Calculated properties

Task: estimate the N12 result for a (112̄0) slab of hexagonal potassium telluride KTe [P6₃/mmc, no. 194] (slab thickness = 5.6 Å).
Answer: calculated Eg 1.07 eV

Q: What does MVS give for tetragonal Cl2 F1 Rb1 [P4/mmm, no. 123]?
A: The calculated Eg is 3.14 eV.

Task: estimate the HSEsol result for tetragonal ordered WCr₂Ge₀.₅Si₀.₅ [P4/mmm, no. 123].
Answer: calculated Eg 0.00 eV

Task: estimate the HISS result for a (010) slab of monoclinic cadmium mercury telluride Cd₂HgTe₃ [Cc, no. 9] (slab thickness = 6.9 Å).
Answer: calculated Eg 2.23 eV

Task: estimate the HSE06 result for a (001) slab of orthorhombic niobium boride Nb₂B₃ [Cmcm, no. 63] (slab thickness = 7.8 Å).
Answer: calculated Eg 0.00 eV

Task: estimate the HSE06 result for SrCaTe4 [P4/nbm].
Answer: calculated Eg 0.79 eV

Task: estimate the r2SCAN+rVV10 result for a (112̄0) slab of trigonal At1 Co1 O6 Pb1 [P312, no. 149] (slab thickness = 7.8 Å).
Answer: calculated Eg 0.32 eV

Q: What does HSE06 give for tetragonal molybdenum gallium oxide MoGaO₄ [I4₁md, no. 109]?
A: The calculated Eg is 2.04 eV.

Task: estimate the HSEsol result for the (010) surface of CdZnO2 [Cmc21] (6.3 Å film).
Answer: calculated Eg 1.60 eV

Task: estimate the HSE06 result for orthorhombic hafnium oxide HfO₂ [Pmn2₁, no. 31].
Answer: calculated Eg 5.45 eV
In experiments on HfO2 (phase not stated), the band gap is 5.68 eV.

Task: estimate the HSE06 result for a (110) slab of cubic LaScAgGa intermetallic [F4̄3m, no. 216] (slab thickness = 5.1 Å) (remark: doubtful: the gap is so narrow that the bands may be crossed or inverted).
Answer: calculated Eg 0.12 eV

Task: estimate the HISS result for the (101) surface of CaAu4Ag2 [I4/mmm] (12.8 Å film).
Answer: calculated Eg 0.00 eV

Task: estimate the HSE06 result for the (100) surface of LaZn2GaAl [Imm2] (10.5 Å film).
Answer: calculated Eg 0.00 eV

Q: What does TM give for MgHfTiAg [Cmm2]?
A: The calculated Eg is 0.00 eV.

Task: estimate the HSE06 result for a (112̄0) slab of hexagonal PtPd₅ intermetallic [P6̄m2, no. 187] (slab thickness = 8.2 Å).
Answer: calculated Eg 0.00 eV

Q: What does HSE06 give for orthorhombic Ca1 Cl1 Cs2 I3 [Immm, no. 71]?
A: The calculated Eg is 5.08 eV.

Task: estimate the HSE06 result for a (101̄1) slab of trigonal strontium silver telluride SrAg₂Te₂ [P3̄m1, no. 164] (slab thickness = 7.1 Å).
Answer: calculated Eg 2.12 eV

Task: estimate the PBEsol+DMFT result for hexagonal Sc₃NiAl₅ intermetallic [P6̄2m, no. 189].
Answer: calculated Eg 0.00 eV

Q: What does HISS give for tetragonal nickel molybdenum boride NiMoB [P4/nbm, no. 125]?
A: The calculated Eg is 0.00 eV.

Q: What does PBEsol give for a (0001) slab of hexagonal cadmium oxide CdO [P6₃/mmc, no. 194] (slab thickness = 9.5 Å)?
A: The calculated Eg is 0.35 eV.
As measured, bulk CdO (Fm-3m) has a band gap of 0.84 eV (100 K, thermoreflectance).

Q: What does HSE06 give for a (100) slab of tetragonal IrSn₄ intermetallic [P4/nbm, no. 125] (slab thickness = 12.7 Å)?
A: The calculated Eg is 0.00 eV.
When bulk IrSn4 (I41/acd) is measured, the band gap is 0 eV (a metal, no gap).

Q: What does r²SCAN give for a (010) slab of triclinic barium vanadium tin fluoride BaVSn₂F₈ [P1̄, no. 2] (slab thickness = 11.0 Å)?
A: The calculated Eg is 0.95 eV.

Q: What does PBEsol give for a (010) slab of orthorhombic Hf₅Ga intermetallic [Cmmm, no. 65] (slab thickness = 13.1 Å)?
A: The calculated Eg is 0.00 eV.

Q: What does HISS give for a sheet of Sn5S6Se4 [C2/m] (2 layers)?
A: The calculated Eg is 2.03 eV.
In experiments on bulk SnS1.2Se0.8 (alloy, P-3m1), the optical gap is 1.71 eV (300 K, piezoreflectance).